DFT results

r2SCAN+D3(BJ) run on LiH2N in P-421m (remark: without LO-TO splitting) finished: top zone-centre optical mode = 3432 1/cm; vs measured: LiH2N (I-4): highest zone-centre phonon 3332 cm⁻¹ (asymmetric N-H stretch)
r2SCAN run on ordered Ge0.5Si0.5C in P-4m2 (remark: without LO-TO splitting) finished: top zone-centre optical mode = 795 1/cm
HSE06 run on Sn5Sr in P6/mmm, on the lattice of SrIn5 (remark: without LO-TO splitting) finished: top zone-centre optical mode = 141 1/cm
SevenNet-l3i5 (machine-learned potential) run on FeMn3Hf2 in R-3m, +1% uniaxial strain along [0001] (remark: without LO-TO splitting) finished: top zone-centre optical mode = 269 1/cm
HISS run on NbGa in Cmcm (remark: without LO-TO splitting) finished: top zone-centre optical mode = 314 1/cm
r2SCAN run on Be3HgS2Te2 in P3m1 (remark: without LO-TO splitting) finished: top zone-centre optical mode = 720 1/cm
HISS run on HfPtAg in I4mm (remark: without LO-TO splitting) finished: top zone-centre optical mode = 189 1/cm
PET-OMat-S (machine-learned potential) run on Zn3Ba in P4/mmm (remark: without LO-TO splitting) finished: top zone-centre optical mode = 131 1/cm
rigid-ion Morse (force field) run on ZrGe2O6 in Cm (remark: doubtful; without LO-TO splitting) finished: top zone-centre optical mode = 922 1/cm
MACE-MPA-0+D3(BJ) (machine-learned potential) run on BiAsSe3 in R3m, at 3 GPa (remark: without LO-TO splitting) finished: top zone-centre optical mode = 237 1/cm
SevenNet-0 (machine-learned potential) run on YRhF6 in R-3 (remark: without LO-TO splitting) finished: top zone-centre optical mode = 536 1/cm
PBEsol run on ordered ZnS0.5Se0.5 in P3m1, +0.5% biaxial strain in the (0001) plane (remark: without LO-TO splitting) finished: top zone-centre optical mode = 300 1/cm
r2SCAN run on WMo2Si6 in C222 (remark: without LO-TO splitting) finished: top zone-centre optical mode = 423 1/cm
PBEsol run on Al2CuPt3 in P3m1 (remark: without LO-TO splitting) finished: top zone-centre optical mode = 393 1/cm
r2SCAN run on ordered Mg0.5Hg0.5O in R-3m (remark: without LO-TO splitting) finished: top zone-centre optical mode = 679 1/cm
LDA run on cadmium(II) telluride, -0.8% uniaxial strain along [110] (remark: without LO-TO splitting) finished: top zone-centre optical mode = 152 1/cm; vs measured: unstrained CdTe (F-43m): highest zone-centre phonon 141 cm⁻¹ (Raman scattering)